CaAl2Si2-type BaCd2As2 (P-3m1): theory against experiment

Band gap
- calculated, LDA: 0.24 eV
- calculated, r2SCAN+rVV10: 0.74 eV
- calculated, mBJ: 1.08 eV
- calculated, HSE06: 0.98 eV
- calculated, WC: 0.25 eV
- calculated, evGW0: 0.84 eV
- calculated, revTPSS: 0.33 eV
- calculated, SCAN: 0.46 eV
- calculated, DD-RSH-CAM with spin-orbit coupling: 0.93 eV
- calculated, r2SCAN: 0.72 eV
- calculated, optB88-vdW: 0.27 eV
- calculated, MS2: 0.47 eV
- calculated, PBE: 0.22 eV
- calculated, PBEsol: 0.29 eV
- expt.: 0.73 eV (powder, photoluminescence)
- expt.: 0.4 eV (CaAl2Si2-type trigonal, ceramic, four-probe electrical resistivity versus temperature)

Lattice thermal conductivity at 300 K
- calculated, PET-MAD-S 1.6 (machine-learned potential): 3.066 W/(m K)
- calculated, r2SCAN+rVV10: 3.7 W/(m K)
- calculated, Slack's formula on r2SCAN+rVV10's elastic constants: 6.6 W/(m K)
- calculated, PBEsol: 3.272 W/(m K)
- calculated, PET-OMat-S (machine-learned potential): 2.242 W/(m K)
- expt.: 2.83 W/(m K) (thermal conductivity, polycrystal, 295 K, laser flash)
- expt.: 2.8 W/(m K) (thermal conductivity, polycrystal, 300 K, less the electrons' part)

Lattice constant a
- calculated, PBEsol: 4.503 Å
- calculated, PBE: 4.59 Å
- calculated, r2SCAN: 4.546 Å
- expt.: 4.492 Å (powder X-ray diffraction)

Lattice constant c
- calculated, PBEsol: 7.608 Å
- calculated, PBE: 7.755 Å
- calculated, r2SCAN: 7.738 Å
- expt.: 7.693 Å (powder, Guinier X-ray diffraction)
- expt.: 7.674 Å